DFT results

(11$\bar{2}$0)-oriented rhombohedral ordered In$_{0.5}$Al$_{0.5}$As$_{0.5}$Sb$_{0.5}$ surface (R3m), 8.8-Å-thick slab
functional: DFT-PBE
ionisation energy: 4.93 eV

tetragonal ordered Mo$_{0.5}$W$_{0.5}$O$_3$ (P4mm)
functional: HSE06@PBE
calculated largest gap near E$_F$: 1.793 eV
calculated energy separation between the highest filled and lowest empty states: 1.793 eV

InGaNAs (P3m1), (11-20) surface, 3.6 Å film
functional: r²SCAN+D3(BJ)
ionisation energy: 5.38 eV

(0001)-oriented D019 InTi$_3$ surface (P6$_3$/mmc), 4.7-Å-thick slab
functional: DFT-PBEsol
γ$_{surf}$: 1.81 J m-2

trigonal SnPb$_2$S$_3$ (P$\bar{3}$m1), Sn$_{\mathrm{S}}^{×}$ (next to 6 Pb), 24-atom cell, chemical potentials of the pure elements
functional: DFT-PBE
formation energy: 2.96 eV

monoclinic carbon (C2/m), Vac$_{\mathrm{C}}^{×}$ (site 1 of 2), 36 atoms/cell
functional: DFT (LDA)
remark: doubtful: the moment doesn't fit the electron count, so bands are partly filled on this k-mesh
cell spin magnetic moment: 0.966 μ_B
maximum spin magnetic moment on a single atom: 0.245 μ_B

B1 rubidium fluoride
functional: PBE+D3
electron band mass: 0.48 mₑ

(100)-oriented monoclinic Cu$_4$Co surface (C2/m), 7.3-Å-thick slab
functional: DFT-PBEsol
mean NN distance: 2.457 Å
vertical distance between the film's topmost and bottommost nuclei: 6.396 Å
shortest interatomic distance: 2.446 Å

Mo3Sb7 (Im-3m), Ge substituting for Sb (7-fold site), 1 in 28
functional: DFT-PBEsol
a-axis lattice constant: 9.522 Å
average nearest-neighbor distance at the 7-coordinate dopant site: 2.847 Å
lattice volume change on a per-atom basis: -0.613 %

zinc telluride
functional: DFT (LDA)
a-axis lattice constant: 6.006 Å
calculated density: 5.916 g/cm³
mean NN distance: 2.601 Å
average nearest-neighbor distance around Zn (CN = 4): 2.601 Å
measured: a = 6.102 Å (zincblende), density 5.6 g/cm³

(11$\bar{2}$0)-oriented rhombohedral ordered Mg$_{0.5}$Hg$_{0.5}$Se$_{0.5}$Te$_{0.5}$ surface (R3m), 6.7-Å-thick slab
functional: DFT (r2SCAN)
remark: doubtful: it includes the strain energy of another functional's geometry
γ$_{surf}$: 0.30 J m-2

fct PtCo
functional: DFT-PBEsol
average DOS within approximately ±0.2 eV of the Fermi level: 1.106 states/eV per atom
⟨v$_F$⟩: 3.873 10⁵ m/s
spin polarisation of the electronic states near the Fermi level: -61.74 %
maximum spin magnetic moment on a single atom: 1.828 μ_B
measured: ordered moment 1.7 μB (for Co, on a powder)